ordered In0.5Al0.5N [P3m1], uniaxial strain ∥ [0001]: +2% | WC | cell volume per atom: 13.0 A^3/atom
As2 Ga8 P5 Sb1 [R3m] | GGA-PBEsol | cell volume per atom: 21.7 A^3/atom
Ge1 N4 O2 Si2 Ti1 [P1], uniaxial strain ∥ [010]: +1% | PET-OMAD-S (machine-learned potential) | cell volume per atom: 13.5 A^3/atom
B2 Ca1 O7 V2 [R-3c] | PBE+U | cell volume per atom: 15.0 A^3/atom
BaPd2PGe [P4mm] | SCAN | cell volume per atom: 20.3 A^3/atom
Cl3 Cs1 Pb1 [Amm2] | GGA-PBEsol | cell volume per atom: 34.3 A^3/atom [experiment: Cl3 Cs1 Pb1 (Pm-3m): volume = 35.22 Å³/atom (diffraction)]
Ba1 O2 [I41/amd] | MACE-MPA-0 (machine-learned potential) | cell volume per atom: 30.3 A^3/atom [experiment: Ba1 O2 (I4/mmm): volume = 16.52 Å³/atom (diffraction)]
As2 K1 Mn1 Rb1 [Cmcm] | GGA-PBE | cell volume per atom: 30.7 A^3/atom
Nb1 P1 [I41md] | PET-OMAD-S (machine-learned potential) | cell volume per atom: 15.6 A^3/atom
Al1 B2 Sb3 [P-3m1] | PBE+D3(BJ) | cell volume per atom: 20.5 A^3/atom
Ta4Nb4As3P5 [Pm], +0.8% uniaxial strain along [100] | GGA-PBE | cell volume per atom: 16.6 A^3/atom
B1 F4 In1 S1 [F-43m] | GGA-PBEsol | cell volume per atom: 12.4 A^3/atom
Cu1 In2 O6 Sn1 [P-6m2], +0.5% (0001) biaxial strain | r²SCAN | cell volume per atom: 12.6 A^3/atom
ordered Ge0.5Si0.5C [P3m1], -1% (0001) biaxial strain | GGA-PBEsol | cell volume per atom: 10.9 A^3/atom
Co2 Ni1 Si6 [I4/mmm] | GFN1-xTB (tight binding) | cell volume per atom: 14.0 A^3/atom
Cu2 Ge2 Th1 [I4/mmm] | PET-OMat-S (machine-learned potential) | cell volume per atom: 17.8 A^3/atom
Ag1 Br2 K1 [P-3m1] | PET-MAD-S 1.6 (machine-learned potential) | cell volume per atom: 29.3 A^3/atom
kotoite (Mg3B2O6), -4.5% (010) biaxial strain | PET-OMat-S (machine-learned potential) | cell volume per atom: 9.0 A^3/atom [experiment: unstrained Mg3B2O6 (Pnnm): volume = 9.29 Å³/atom (diffraction)]
Hf1 O6 Pb1 Sr2 [I4/m] | WC | cell volume per atom: 14.2 A^3/atom
Mn1 Ni1 Rh1 Si1 [F-43m] | r²SCAN | cell volume per atom: 12.4 A^3/atom
Ga2 S2 Te1 [I4/mmm] | PBE+D3(BJ) | cell volume per atom: 19.6 A^3/atom
Hg4 S2 Se1 Te1 [P3m1], ordering with P3m1 symmetry, 30% of pairs unlike | GGA-PBE | cell volume per atom: 30.6 A^3/atom
ordered Ga0.75Al0.25N [Cm] | GFN1-xTB (tight binding) | cell volume per atom: 12.8 A^3/atom
BaCd2P2 [P-3m1], -2.4% biaxial strain in the (0001) plane | CHGNet 0.3.0 (machine-learned potential) | cell volume per atom: 25.9 A^3/atom
Pt6GeSi2 [P31m], at 6 GPa | GGA-PBEsol | cell volume per atom: 14.3 A^3/atom
P4 Sn3 [P63/m] | GGA-PBE | cell volume per atom: 30.2 A^3/atom
Se4 Ta1 W1 [P-6m2], uniaxial strain ∥ [11-20]: -2% | PBE+D3(BJ) | cell volume per atom: 20.3 A^3/atom
Al1 Mg1 [P4/mmm] | GGA-PBEsol | cell volume per atom: 18.9 A^3/atom
CaCdSn2 [P4/mmm], -1.2% biaxial strain in the (001) plane | revTPSS | cell volume per atom: 24.5 A^3/atom
I2 Li1 Na1 O6 [Pc] | MACE-MPA-0 (machine-learned potential) | cell volume per atom: 18.6 A^3/atom
O2 W1 Zr1 [P-6], under an applied pressure of 2 GPa | MACE-MPA-0 (machine-learned potential) (remark: doubtful: it relaxed to a cell whose proportions differ from the given one's by over 8%) | cell volume per atom: 12.7 A^3/atom
Al4 Co1 Ni3 [R-3m], +1.5% (0001) biaxial strain | EAM (force field) | cell volume per atom: 11.7 A^3/atom